{"formula": "PdAsS", "sg": "C2/c", "xc": "r2SCAN+rVV10", "formation energy per atom [eV atom⁻¹]": -0.38}
{"formula": "Mn2B (dimanganese boride)", "sg": "Pnma", "xc": "r2SCAN meta-GGA", "theoretical density [g/cm^3]": 7.02, "ΔE vs. competing phases [meV per atom]": 107, "E_coh per atom [eV atom⁻¹]": 4.42, "Fermi-level density of states [per eV per atom]": 0.22, "experiment": "Mn2B (tetragonal, I4/mcm): density 7.2 g/cm³ (298 K)"}
{"formula": "Pb2VTcO6", "sg": "P4/mbm", "xc": "r2SCAN+U", "net spin moment [μB per atom]": 0.00}
{"formula": "Fe3Co4Al", "sg": "R-3m", "xc": "r2SCAN meta-GGA", "net spin moment [μB per atom]": 1.87}
{"formula": "elpasolite Rb2KScF6", "xc": "r2SCAN meta-GGA", "cell volume per atom [Å³/atom]": 18.4, "experiment": "volume 18.34 Å³/atom (300 K, diffraction)"}
{"formula": "Na2Ir3CdGe4", "sg": "C222", "xc": "r2SCAN meta-GGA", "cell volume per atom [Å³/atom]": 18.5}
{"formula": "TaMnGe", "sg": "P-62m", "xc": "r2SCAN meta-GGA", "theoretical density [g/cm^3]": 11.40, "ΔE vs. competing phases [meV per atom]": -35, "E_coh per atom [eV atom⁻¹]": 5.36, "Fermi-level density of states [per eV per atom]": 0.40}
{"formula": "rocksaline MgWN2", "xc": "HSE06 hybrid DFT", "calculated bandgap [eV]": 1.61}
{"formula": "Hf6CuAu", "sg": "Pm-3", "xc": "r2SCAN meta-GGA", "cell volume per atom [Å³/atom]": 19.8}
{"formula": "Cs2AuSn", "sg": "I-42m", "xc": "HSE06 hybrid DFT", "calculated bandgap [eV]": 1.04}
{"formula": "PaMg2", "sg": "R-3m", "xc": "r2SCAN meta-GGA", "formation energy per atom [eV atom⁻¹]": 0.25}
{"formula": "Cs2AuICl6", "sg": "C2/m", "xc": "HSE06, on r2SCAN's cells", "rate of change of the HSE06 band gap with pressure [meV per GPa]": -49.3}
{"formula": "BaB2Se4", "sg": "Cc", "xc": "DFT (PBE)", "cell volume per atom [Å³/atom]": 25.6}
{"formula": "Hf5CoSi4", "sg": "P4/mnc", "xc": "r2SCAN meta-GGA", "net spin moment [μB per atom]": 0.21}
{"formula": "Cs2Zn3O4", "sg": "Ibam", "xc": "HSE06 hybrid DFT", "calculated bandgap [eV]": 3.67}
{"formula": "Ho5Tl3", "sg": "I4/mcm", "xc": "DFT (PBE)", "formation energy per atom [eV atom⁻¹]": -0.30}